First-principles data

cubic cesium manganese fluoride (CsMnF₃) [Pm3̄m, #221], on the lattice of RbMnF3 | WC | net magnetization: 0.0 μ_B/atom
SnSi2Ge3 [Cc], +1.5% biaxial strain in the (001) plane, other dimensions held | r2SCAN+rVV10 | conduction-band effective mass: 0.13 m_0
Bi2CoAlO6 [Pmm2] | SCAN (remark: not the ground state) | net magnetization: 0.4 μ_B/atom
hexagonal LuRuB [P6̄2m, #189] | PET-MAD-S 1.6 (machine-learned potential) (remark: without LO-TO splitting) | highest-frequency Γ mode without LO–TO splitting: 473 1/cm
Ba2SnPbO6 [Fm-3m], +2% biaxial strain in the (001) plane | PET-MAD-S 1.6+D3(BJ) (machine-learned potential) | energy difference ΔE with respect to the unstrained lattice: 10.45 meV per atom | average in-plane normal stress (+ tensile, − compressive): 5.370 GPa
rhombohedral magnesium aluminate (MgAl₂O₄) [R3m, #160], -1.5% biaxial strain in the (0001) plane, other dimensions held | HSE06@PBE | theoretical Eg (direct): 6.431 eV
hexagonal Cu₃Al [P6₃/mmc, #194] | SevenNet-0 (machine-learned potential) | enthalpy of formation: -0.2 eV per atom; vs lab value: Cu3Al (phase not stated): formation enthalpy -16.8 kcal/mol, or -0.182 eV/atom (298 K)
monoclinic Pt₃PdGeSi₃ [Pm, #6], +4.5% biaxial strain in the (100) plane, other dimensions held | PBEsol | DOS within ~0.2 eV of EF: 0.319 states/eV per atom | energy difference ΔE with respect to the unstrained lattice: 65.70 meV per atom | average in-plane normal stress (+ tensile, − compressive): 13.66 GPa
trigonal CdCuAl₂ [P3̄m1, #164] | PBEsol | DOS within ~0.2 eV of EF: 0.335 states/eV per atom | Fermi velocity averaged over the Fermi surface: 10.05 10⁵ m/s
orthorhombic LiH₂OCl [Cmcm, #63], +1.5% biaxial strain in the (100) plane, other dimensions held | PBE | mean nearest-neighbour distance: 1.453 angstrom | minimum first-shell coordination distance d_min of Li: 2.047 angstrom | maximum distance from Li to its first-shell neighbors: 2.087 angstrom
trigonal PtCu₂ [P3̄m1, #164] | r²SCAN | V/N: 13 Å3/atom
PbCd5Se6 [P3m1], +2.4% biaxial strain in the (0001) plane, other dimensions held | PBE | average in-plane normal stress (+ tensile, − compressive): 1.991 GPa
Pb2SSe [Amm2] | rev-vdW-DF2 | unit-cell parameter a: 4.385 angstrom | unit-cell parameter b: 4.217 angstrom | c: 11.85 angstrom | theoretical density: 7.961 g/cm³ | mean nearest-neighbour distance: 2.775 angstrom
B2 TiAu | PBEsol | theoretical density: 12.17 g/cm³ | mean nearest-neighbour distance: 2.789 angstrom | unit-cell parameter a: 3.221 angstrom | average of the 8 shortest interatomic distances from the Au site: 2.789 angstrom; vs lab value: a = 3.254 Å (diffraction)
orthorhombic TiZr₂HfSi₄ [Pmm2, #25] | LDA (VWN) | DOS within ~0.2 eV of EF: 0.453 states/eV per atom
orthorhombic Ga₃AlAs₃Sb [Amm2, #38] | GFN1-xTB (tight binding) | frequency of the lowest Γ-point optical mode (negative values denote imaginary frequencies): 22.03 1/cm
tetragonal Ni₅Zn₂Al₃ [P4/mmm, #123], +2% biaxial strain in the (100) plane | LDA | V/N: 11 Å3/atom
trigonal Sc₃B₅N₈ [P3m1, #156] | r2SCAN+D3(BJ) | V/N: 10 Å3/atom
monoclinic In₆PAs₂Sb₃ [Pm, #6] | PBEsol | frequency of the lowest Γ-point optical mode (negative values denote imaginary frequencies): 30.23 1/cm
tetragonal BaSrRu₂O₆ [P4/mmm, #123] | SevenNet-0 (machine-learned potential) | bulk modulus: 142 GPa
La4HfTi3O14 [R-3m], -3.6% biaxial strain in the (0001) plane, other dimensions held | PET-MAD-S 1.6+D3(BJ) (machine-learned potential) | energy difference ΔE with respect to the unstrained lattice: 49.60 meV per atom | average in-plane normal stress (+ tensile, − compressive): -18.48 GPa
L10 PtPd [P4/mmm] | r²SCAN | DOS within ~0.2 eV of EF: 1.782 states/eV per atom | Fermi velocity averaged over the Fermi surface: 3.345 10⁵ m/s
monoclinic KPS₃ [C2/m, #12] | PBE (remark: doubtful) | conduction-band effective mass: 1.80 m_0
monoclinic Ni₃Cu₃Sn₂ [Pm, #6] | r²SCAN | V/N: 13 Å3/atom